First-principles data

Bi2Pb3S6 in P-1, triclinic, point defect V(S)^0 (site 7 of 7), 44-atom cell | AM05 | calculated maximum bandgap in the neighbourhood of the Fermi energy 0.254 eV | calculated ε(lowest unoccupied) − ε(highest occupied) 0.254 eV
hexagonal GaTe in P63/mmc, S substituting for Te, 1 in 16 | PBEsol+D3(BJ) | calculated maximum bandgap in the neighbourhood of the Fermi energy 0.212 eV | calculated ε(lowest unoccupied) − ε(highest occupied) 0.212 eV; vs expt.: GaTe (P63/mmc): smallest direct gap = 1.45 eV (film, optical transmission)
ferroelectric LiTaO3 in R3c | HSE06 | calculated maximum bandgap in the neighbourhood of the Fermi energy 5.407 eV | calculated ε(lowest unoccupied) − ε(highest occupied) 5.407 eV; vs expt.: band gap = 4.7 eV
TaLaBa2O6 in R-3, rhombohedral, point defect Cr(Ta), 1 in 4 | SOGGA (remark: doubtful) | calculated maximum bandgap in the neighbourhood of the Fermi energy 1.386 eV